spurrite (Ca₅Si₂O₈(CO₃))
functional: DFT (r2SCAN)
volume: 12.8 Å³/atom
lab value: volume 12.85 Å³/atom (diffraction)

LiCu₂PS₄ in I-42m
functional: hybrid DFT (HSE06)
volume: 18.2 Å³/atom

Sc₅Rh₂ in C2/c
functional: DFT (r2SCAN)
volume: 21.1 Å³/atom

LaFe₉Si₄ in I4/mcm
functional: DFT (r2SCAN)
volume: 13.5 Å³/atom

GaSiHS in Pnma
functional: DFT (r2SCAN)
volume: 18.3 Å³/atom

LaCo₂Al₃ in Cmcm
functional: DFT (r2SCAN)
volume: 17.0 Å³/atom

La₂Th₂UO₁₀ in R-3m
functional: DFT (r2SCAN)
volume: 14.5 Å³/atom

Ti₃O₅(OH)₂ in Cm
functional: hybrid DFT (HSE06)
volume: 11.3 Å³/atom
lab value: Ti3O5(OH)2 (C2/m): volume 11.31 Å³/atom (300 K, diffraction)

Ti₅AlBi in I4/mmm
functional: DFT (r2SCAN)
volume: 18.2 Å³/atom

MoPO₄ in Cmcm
functional: DFT (r2SCAN)
volume: 11.6 Å³/atom

Cs7Fe8Ge15O44(AsO4) in P1
functional: r²SCAN+U
volume: 18.1 Å³/atom

TaMnAl in Cmcm
functional: DFT (r2SCAN)
volume: 14.9 Å³/atom

Zr2CoAs2 in P-3m1
functional: DFT (r2SCAN)
volume: 17.5 Å³/atom

La₇Al₈ThO₂₄ in R32
functional: DFT (r2SCAN)
volume: 10.9 Å³/atom

ScTaBC in Cmcm
functional: DFT (r2SCAN)
volume: 12.2 Å³/atom

Sr2MgTaO5F in Cm
functional: DFT (r2SCAN)
volume: 12.8 Å³/atom

KThCuPo₃ in Cmcm
functional: r²SCAN+rVV10
volume: 34.5 Å³/atom

NaCrTiO₄ in Pnma
functional: DFT (r2SCAN)
volume: 10.2 Å³/atom

Ni2In-type Zr₂Al
functional: DFT (r2SCAN)
volume: 20.6 Å³/atom

Pr6Dy9H4O15F11 in Amm2
functional: DFT (r2SCAN)
volume: 12.6 Å³/atom

Rh₂SnTe in Pmn2₁
functional: r²SCAN+rVV10
volume: 18.6 Å³/atom

MoRe₂C in P-3m1
functional: revTPSS
volume: 12.4 Å³/atom

half-Heusler ScPtSb
functional: DFT (r2SCAN)
volume: 21.4 Å³/atom

TlCd₂O₂(BO₃) in Pbam
functional: DFT (r2SCAN)
volume: 12.8 Å³/atom

Ag₃Ir₄O₁₄ in R-3m
functional: DFT (r2SCAN)
volume: 12.1 Å³/atom

Zr₅Bi₃O in P6₃/mcm
functional: DFT (r2SCAN)
volume: 20.9 Å³/atom

Lu₄Co₆NiGa in R-3m
functional: DFT (r2SCAN)
volume: 15.2 Å³/atom

TaNiBe in Imma
functional: DFT (r2SCAN)
volume: 12.0 Å³/atom

ErCl2 in P63/mmc
functional: r²SCAN+D4
volume: 25.0 Å³/atom

RbLiCa₂I₆ in P-1
functional: r²SCAN+rVV10
volume: 41.7 Å³/atom

Cs₄Zr₁₅C₁₂S₆ in P-3
functional: r²SCAN+rVV10
volume: 26.0 Å³/atom

Cd2Zn2PS2Br in P21
functional: r²SCANh
volume: 24.1 Å³/atom